Calculated properties

DFT (r2SCAN) gives a sheet of GeBiSbTe4 (space group Pm) (1 layer) (remark: doubtful) an electron affinity of 4.75 eV.
DFT (LDA) gives the (11-20) surface of InGa2SbAs2 (space group P3m1) (6.4 Å film) an electron affinity of 4.65 eV.
DFT-PBE gives the (100) surface plane of Ga2S3 (gallium sesquisulfide) (space group Imm2) (film thickness 12.6 Å) an electron affinity of 4.01 eV.
HSEsol gives a (110) film of CsI (cesium iodide) (approximately 11 Å thick) an electron affinity of 1.54 eV.
DFT-PBEsol gives the (11-20) Cd2Be2S3Te surface (space group P3m1) (film thickness 3.9 Å) an electron affinity of 3.06 eV.
HSE06@PBE gives the (10-10) surface of Al6SbP2As3 (space group P31m) (6.0 Å film) an electron affinity of 4.24 eV.
Experiment gives MoTe2 (P63/mmc) an electron affinity of 4.14 eV (film, 5.6 nm, UPS valence edge combined with the Tauc gap). HSE06@PBE predicts that a sheet of alpha-molybdenum ditelluride (thickness 1 layer) has an electron affinity of 3.32 eV.
hybrid DFT (HSE06) predicts that the (11-20) SrCdSnH2 surface (space group P3m1) (film thickness 14.2 Å) has an electron affinity of 3.68 eV.
DFT (r2SCAN) gives a sheet of MgSn3O4 (space group I4mm) (2-layer) (remark: doubtful) an electron affinity of 2.52 eV.
DFT-PBEsol gives the (010) surface plane of Pb2ZrTiO6 (PZT 50/50) (space group Amm2) (film thickness 4.0 Å) an electron affinity of 3.65 eV.
DFT-PBEsol predicts that the (001) SiGe surface (space group C2/m) (H-terminated 6.7 Å slab) has an electron affinity of 3.57 eV.
DFT (LDA) gives a sheet of ZrSSe (space group P3m1) (thickness 1 layer) (remark: doubtful) an electron affinity of 5.40 eV.
hybrid DFT (HSE06) gives a sheet of SnZnSe2 (space group R3m) (thickness 1 layer) (remark: doubtful) an electron affinity of 4.77 eV.
HSE06@PBE gives the (11-20) GaAlN2 surface (space group P3m1) (film thickness 4.7 Å) an electron affinity of 3.47 eV.
Experimentally, BN (cubic, F-43m) has an electron affinity of -0.3 eV. r2SCAN+rVV10 gives a sheet of BN (boron nitride) (space group P-6m2) (3-layer) an electron affinity of 1.05 eV.
DFT-PBE gives the (100) CdHg4Te5 surface (space group I-4m2) (film thickness 7.1 Å) an electron affinity of 4.23 eV.
DFT-PBEsol gives the (010) surface of In3PSb2 (space group Imm2) (20.1 Å film) an electron affinity of 4.39 eV.
In the lab, CdSnP2 (chalcopyrite, I-42d) shows an electron affinity of 4.41 eV. WC predicts that the (110) chalcopyrite cadmium tin phosphide surface (film thickness 8.3 Å) has an electron affinity of 4.35 eV.
DFT (r2SCAN) gives the (10-10) Tl2As2TiS6 surface (space group P-3) (film thickness 5.7 Å) an electron affinity of 3.93 eV.
DFT (r2SCAN) gives a sheet of GeSSe (space group P3m1) (thickness 1 layer) (remark: doubtful) an electron affinity of 5.53 eV.
DFT (r2SCAN) predicts that the (11-20) surface of geikielite (MgTiO3) (space group R-3) (7.6 Å film) has an electron affinity of 3.99 eV.
BLYP gives a (100) film of GaAlO3 (about 12 Å thick (on the ordered crystal's own axes), with Sc for the outermost Al) an electron affinity of 2.91 eV.
DFT-PBE gives the (100) surface of Sr2NiWO6 (space group I4/m) (11.2 Å film) (remark: not the ground state) an electron affinity of 4.66 eV.
DFT (LDA) gives a sheet of WMoSeTe3 (space group Pm) (3-layer) (remark: doubtful) an electron affinity of 4.60 eV.